1. spinel MgGa2O4 in Fd-3m, +2% biaxial strain in the (001) plane: PBE density ρ 4.927 g/cm^3, average nearest-neighbor distance ⟨dNN⟩ 2.005 Å, min. Ga–1NN distance 2.005 Å, longest Ga bond length in the first coordination shell 2.051 Å, lattice strain perpendicular to the (001) planes -2.420 % [observed: unstrained MgGa2O4 (inverse spinel, Fd-3m): density 5.33 g/cm³]
2. tetragonal AgPb3 in I4/mmm, (100) in-plane biaxial strain of -0.75%: PBE calculated Eg 0.00 eV
3. rock-salt LiI: PBEsol me* 0.55 m_e
4. orthorhombic BaPbSn2O6 in Amm2: MACE-MPA-0 (machine-learned potential) (remark: without LO-TO splitting) highest phonon wavenumber at q = 0 (without LO–TO splitting) 631 cm-1
5. Ga2BAs3 in P3m1, +2.4% biaxial strain in the (10-10) plane: PBE atomic volume 21.3 Å3/atom
6. tetragonal rutile SnO2, (001) in-plane biaxial strain of +0.8%: r²SCAN lattice strain perpendicular to the (001) planes -0.537 %
7. trigonal Sn7Si5 in P3m1, (0001) plane strained biaxially by -3%, remaining dimensions unchanged: PBE density of states within about 0.4 eV of the Fermi energy 0.157 states/eV per atom, half-trace of the in-plane stress tensor (compression negative) -3.824 GPa
8. Rh: PW91 density of states within about 0.2 eV of the Fermi energy 1.384 states/eV per atom, average vF 5.836 10⁵ m/s
9. rhombohedral NiFe in R-3m, (0001) in-plane biaxial strain of +0.5%: PBE magnetic moment 1.63 μB/atom [observed: unstrained Fe0.5Ni0.5 (alloy, Fm-3m): saturation moment per atom 1.65 μB (magnetisation)]
10. trigonal In2GaSeS3 in P3m1, uniaxial strain ∥ [11-20]: +1.5%: r2SCAN+D3(BJ) mean transverse strain ε_trans -0.706 %
11. LaFeO3 in R-3c, at 12 GPa: PBEsol magnetic moment 0.53 μB/atom [observed: LaFeO3 (orthorhombic perovskite, Pnma) at ambient pressure: saturation moment per atom 0.0088 μB (single crystal, in a saturating field, weak ferromagnetic moment of canted antiferromagnet)]
12. Mg4SnGe in P4/mmm: SevenNet-l3i5 (machine-learned potential) C44 16.87 GPa, polycrystalline Poisson's ratio ν (Hill average) 0.347, longitudinal wave speed cL in a polycrystal 4.488 km s⁻¹, transverse elastic wave velocity in the polycrystal 2.172 km s⁻¹, Debye characteristic temperature from elastic data 251.2 K
13. tetragonal NbN in I41md, (001) in-plane biaxial strain of -2.25%: PET-OMAD-S (machine-learned potential) lowest q = 0 optical phonon frequency ν_opt (minus sign if imaginary) 192.0 cm-1
14. trigonal NbSn2S3Se3 in P3m1: rev-vdW-DF2 atomic volume 23.3 Å3/atom
15. FeCl2, isolated sheet, same cell size and shape as FeBr2: r²SCAN workfunction 5.63 eV
16. AuCuHg2Si2 in F222: vdW-DF ΔEf 0.32 eV/atom
17. rhombohedral TiTaCV in R3m: SCAN (remark: doubtful: it includes the strain energy of another functional's geometry) ΔEf -0.34 eV/atom
18. cubic Cu3N in Pm-3m, uniaxial strain ∥ [001]: -1.2%: PET-MAD-S 1.6 (machine-learned potential) strain energy 1.648 meV atom⁻¹, longitudinal stress in uniaxial tension (+) or compression (−) -3.321 GPa
19. cubic Pb4Sn3Ge in P-43m: PBEsol ΔEf 0.20 eV/atom
20. WMo3S8 in Imm2, +1% biaxial strain in the (010) plane: vdW-DF-C09 (remark: doubtful) me* 0.62 m_e
21. orthorhombic WMoIrPt in Pmm2, uniaxial strain ∥ [001]: -1%: revPBE density of states within about 0.2 eV of the Fermi energy 0.510 states/eV per atom, average vF 5.272 10⁵ m/s
22. Zn4SnSiO8 in F-43m: PBE+D3 me* 0.23 m_e
23. Si2GeSn in P3m1, -4.5% biaxial strain in the (0001) plane: rVV10 (remark: doubtful: it relaxed to a cell whose proportions differ from the given one's by over 8%) calculated Eg 0.00 eV
24. 4H-ZnS, initial structure: P63mc, variant 2: PET-OMAD-S (machine-learned potential) ΔEf -0.83 eV/atom [observed: ZnS (β, F-43m): formation enthalpy -203 kJ/mol]
25. trigonal Mg3SSeTe in P3m1: GW (G₀W₀@PBE) calculated Eg 2.78 eV
26. Sn2SSe3 in C2/m, +2% biaxial strain in the (100) plane: HSE06@PBE calculated lowest direct bandgap 0.978 eV
27. tetragonal YScV2Si4S4 in I4mm, (001) plane strained biaxially by +2.4%, remaining dimensions unchanged: PBEsol density of states within about 0.4 eV of the Fermi energy 0.473 states/eV per atom, strain energy 15.96 meV atom⁻¹, half-trace of the in-plane stress tensor (compression negative) 6.623 GPa
28. Na5FeF8 in R-3m: r²SCAN largest local magnetic moment (spin contribution) 4.290 μB
29. NaLaTi2O6 in Amm2, +2.4% biaxial strain in the (010) plane: PBEsol longest Na bond length in the first coordination shell 3.007 Å, lattice strain perpendicular to the (010) planes -1.569 %
30. Zr2MoRh3 in R-3m: PET-OMat-S (machine-learned potential) G_Hill 68.73 GPa, Young's modulus E in the Hill approximation 184.1 GPa, C11 297.0 GPa, C12 120.2 GPa, C13 139.4 GPa, C33 334.2 GPa
31. monoclinic Co2Ni2GeSi3 in Pm: PBE average distance from the Co site to its 10 nearest neighbors 2.503 Å
32. triclinic Ag2CdGeSe4 in P1: AM05 (remark: doubtful: it includes the strain energy of another functional's geometry) relative energy vs. I-4 ordering 8.886 meV atom⁻¹